{"compound": "Ba2InUS6", "space_group": "P2_1/c", "method": "derived from Berry phases for the Born charges (r2SCAN)", "mean Born effective charge Z* of indium [e]": 4.82}
{"compound": "KBa3POTe", "space_group": "I4mm", "method": "r²SCAN", "mass density [g cm⁻³]": 4.29, "energy relative to the most stable decomposition products [meV per atom]": 29, "cohesive energy of the solid [eV per atom]": 4.00}
{"compound": "ZrSnO4", "space_group": "Cmmm", "system": "temperature: 300", "method": "r²SCAN", "lattice thermal conductivity along the most conductive direction at 300 K (BTE, r2SCAN) [W/m·K]": 39.34, "isotopically pure average lattice thermal conductivity at 300 K (r2SCAN, BTE) [W/m·K]": 30.32, "four-phonon (4ph) share of scattering among the phonons responsible for heat transport at 300 K from the Peierls–Boltzmann equation in r2SCAN [%]": 4.0, "phonon MFP at 50% of cumulative κL at 300 K from the Boltzmann transport equation with r2SCAN [nm]": 63.7, "lattice thermal conductivity along the a axis at 300 K from the Boltzmann transport equation with r2SCAN [W/m·K]": 25.37, "κL along b at 300 K (r2SCAN, phonon BTE) [W/m·K]": 23.69}
{"compound": "chromium dioxide", "space_group": "Pbcn", "lab value": "CrO2 (P42/mnm): linear thermal expansion coefficient = -15 10⁻⁶/K (along c); CrO2 (rutile, P42/mnm): linear thermal expansion coefficient = 18.7 10⁻⁶/K (in the basal plane, 298 K)", "method": "a learned potential, quasi-harmonic to first order, on a structure that the potential relaxed and DFT didn't", "αL (directional avg., 300 K, ML potential) [ppm/°C]": 7.0, "average coefficient of linear thermal expansion between 300 and 1000 K from a machine-learned interatomic potential [ppm/°C]": 8.8, "thermodynamic Grüneisen parameter at 300 K computed with a machine-learned interatomic potential": 1.50, "(∂P/∂T)_V at 300 K from a machine-learned interatomic potential [MPa/K]": 4.92, "axial thermal expansivity along a at T = 300 K using a machine-learned force field [ppm/°C]": 10.6, "linear thermal expansion coefficient along the b axis at 300 K from a machine-learned potential [ppm/°C]": 8.2}
{"compound": "RaNiO3", "space_group": "P6_3/mmc", "system": "temperature: 300", "method": "Boltzmann equation in r2SCAN+U", "directionally averaged κL at 300 K (BTE, r2SCAN+U) [W/m·K]": 21.37, "lattice thermal conductivity along the least conductive direction at 300 K (r2SCAN+U) [W/m·K]": 3.46, "lattice thermal conductivity anisotropy κ_max/κ_min at 300 K (r2SCAN+U)": 16.5, "mean phonon Γ/ω (r2SCAN+U, 300 K) [%]": 1.1, "off-diagonal share of the phonon thermal conductivity at 300 K in an r2SCAN+U BTE calculation [%]": 1.24}
{"compound": "TlRh5S8", "space_group": "P-1", "system": "temperature: 600, bands: hse06, doping: 19", "method": "r2SCAN's bands fitted to HSE06's (with spin-orbit coupling)", "HSE06+SOC band gap of the bands used (negative for band overlap) [eV]": 1.22}
{"compound": "HfNbC2", "space_group": "I4_1/amd", "method": "r²SCAN", "1/α at 30.4 nm (TDDFT) [nm]": 6.9, "1/α at 58.4 nm (TDDFT) [nm]": 6.7, "R(30.4 nm) from TDDFT [%]": 3.13, "R(58.4 nm) from TDDFT [%]": 32.7}
{"compound": "Sr4Bi3I", "space_group": "Im-3m", "method": "r2SCAN+rVV10", "formation energy per atom [eV per atom]": -1.11}
{"compound": "BaTa4O6", "space_group": "P4/mmm", "system": "spin-orbit: if heavy", "method": "the bands' velocities (r2SCAN, with PBEsol's spin-orbit correction)", "Drude plasma frequency from r2SCAN, SOC-corrected where applicable [eV]": 3.01}
{"compound": "Cu2CdO4", "space_group": "P2/c", "method": "HSE06", "calculated energy gap [eV]": 1.68}
{"compound": "BaLa2ZnO5", "space_group": "I4/mcm", "method": "a learned potential, Reuss's bound at 300 K, on a structure that the potential relaxed and DFT didn't", "KR (300 K, MLIP) [GPa]": 116.0}
{"compound": "Rb3ReO5", "space_group": "P2/c", "method": "r2SCAN0", "calculated min. direct gap [eV]": 5.40, "mass density [g cm⁻³]": 4.45}
{"compound": "zinc-blende boron phosphide", "space_group": "F-43m", "system": "temperature: 300", "lab value": "thermal conductivity = 490 W/(m K) (295 K, time-domain thermoreflectance)", "method": "HSE06", "lattice thermal conductivity along the most conductive direction at 300 K from the Boltzmann transport equation with HSE06 [W/m·K]": 555.09, "average lattice thermal conductivity without isotope scattering at 300 K from the Boltzmann transport equation using HSE06 [W/m·K]": 628.21, "four-phonon scattering fraction for heat-carrying phonons at 300 K (BTE, HSE06) [%]": 2.2, "phonon mean free path at 50% cumulative lattice thermal conductivity at 300 K (BTE, HSE06) [nm]": 701.7, "a-axis lattice thermal conductivity at 300 K (BTE, HSE06) [W/m·K]": 555.09, "lattice thermal conductivity κb at 300 K from HSE06 BTE calculations [W/m·K]": 555.09}
{"compound": "Mg5Al6O14", "space_group": "P-1", "method": "Boltzmann equation in r2SCAN", "relative coherence contribution to the lattice thermal conductivity at 300 K (BTE, r2SCAN) [%]": 8.88, "mean relative phonon linewidth at 300 K (BTE, r2SCAN) [%]": 1.06}
{"compound": "YWN3", "space_group": "R3c", "method": "r²SCAN", "formation energy per atom [eV per atom]": -1.18}
{"compound": "Na2Sn2S3", "space_group": "I213", "method": "r2SCAN+rVV10", "magnetic moment [Bohr magnetons per atom]": 0.00}
{"compound": "YGa2", "space_group": "P6/mmm", "method": "r²SCAN", "degree of current spin polarization (negative when minority-spin dominated) [%]": 0.00, "lowest Drude plasma frequency in any crystal direction [eV]": 4.18, "maximum directional plasma frequency ωp,max [eV]": 5.05, "ρ × λ [10⁻¹⁶ Ω m²]": 15.7, "resistivity × electron MFP, best axis [10⁻¹⁶ Ω m²]": 14.5, "worst-axis ρλ product [10⁻¹⁶ Ω m²]": 18.8}
{"compound": "CsHgSbTe3", "space_group": "Cc", "method": "G0W0 with spin-orbit coupling", "calculated energy gap [eV]": 1.28}
{"compound": "Sr3V2MoO9", "space_group": "P4/mmm", "method": "r2SCAN, from the optical spectrum", "plasma frequency of the Drude term [eV]": 3.51}
{"compound": "Sr3YO4", "space_group": "I4/mmm", "system": "(111) surface", "method": "r²SCAN", "work function [eV]": 2.64}
{"compound": "K2MoO2F4", "space_group": "Cm", "method": "DD-r2SCANH with spin-orbit coupling", "offset of the lowest direct gap above the band gap computed with DD-r²SCANH [eV]": 0.03}
{"compound": "(100)-oriented orthorhombic zinc germanium nitride surface", "space_group": "Pna2_1", "method": "r2SCAN+rVV10", "surface energy per unit area [J/m^2]": 2.06}
{"compound": "CsZnInAs2", "space_group": "P4_2/mmc", "method": "HSE06, with r2SCAN's spin-orbit correction", "calculated photodiode band gap [eV]": 0.61}
{"compound": "LiGaTiGeO6", "space_group": "Cm", "method": "r²SCAN", "static dielectric constant": 20.7}
{"compound": "inverse perovskite Sr3GeO", "space_group": "Pnma", "system": "carriers: both", "method": "HSE06", "minimum vertical separation between the two lowest conduction bands near the CBM (HSE06) [eV]": 0.01, "smallest vertical energy difference, up to 5 eV, between the electron band and the next band near the conduction band edge in HSE06 [eV]": 0.01, "hole mass mh along the lowest-mass direction with the HSE06 hybrid functional [mₑ]": 0.29, "largest principal hole effective mass (HSE06) [mₑ]": 0.32, "HSE06 density-of-states hole mass mdh [mₑ]": 0.38, "assured HSE06 hole DOS effective mass [mₑ]": 0.38}
{"compound": "Fe2Co", "space_group": "Cmcm", "method": "r²SCAN", "bulk elastic modulus [GPa]": 194}
{"compound": "WAlSi", "space_group": "P3_112", "method": "r2SCAN, with independent particles", "k_film(365 nm)": 1.80, "n (film, λ = 365 nm)": 3.89}
{"compound": "Ru2SeS3", "space_group": "P21", "system": "temperature: 300", "method": "Boltzmann equation in r2SCAN", "avg. lattice thermal conductivity (LTC) at 300 K with the r2SCAN meta-GGA [W/m·K]": 19.9, "300 K lattice thermal conductivity (LTC) in the lowest-κ direction from r2SCAN Boltzmann transport calculations [W/m·K]": 18.66, "r2SCAN Boltzmann-transport lattice thermal conductivity anisotropy (highest/lowest direction) at 300 K": 1.13, "mean relative phonon linewidth at 300 K (BTE, r2SCAN) [%]": 0.38, "relative coherence contribution to the lattice thermal conductivity at 300 K (BTE, r2SCAN) [%]": 0.76}
{"compound": "α-sodium aluminate", "lab value": "density = 3.61 g/cm³ (α-NaFeO2 type, high-pressure form, synthesised at 110 kbar and 900 C)", "method": "r²SCAN", "mass density [g cm⁻³]": 3.62, "energy relative to the most stable decomposition products [meV per atom]": 29, "cohesive energy of the solid [eV per atom]": 5.37}
{"compound": "Ga2SiPo", "space_group": "I-42d", "method": "r2SCAN+rVV10", "rigidity modulus [GPa]": 32, "elastic modulus (E) [GPa]": 80}
{"compound": "ThAsH", "space_group": "P-6m2", "method": "r²SCAN", "bulk elastic modulus [GPa]": 108}
{"compound": "Mg4HgCd2ZnSb16", "space_group": "P1", "system": "(100) surface", "method": "r2SCAN+rVV10", "surface energy per unit area [J/m^2]": 0.32}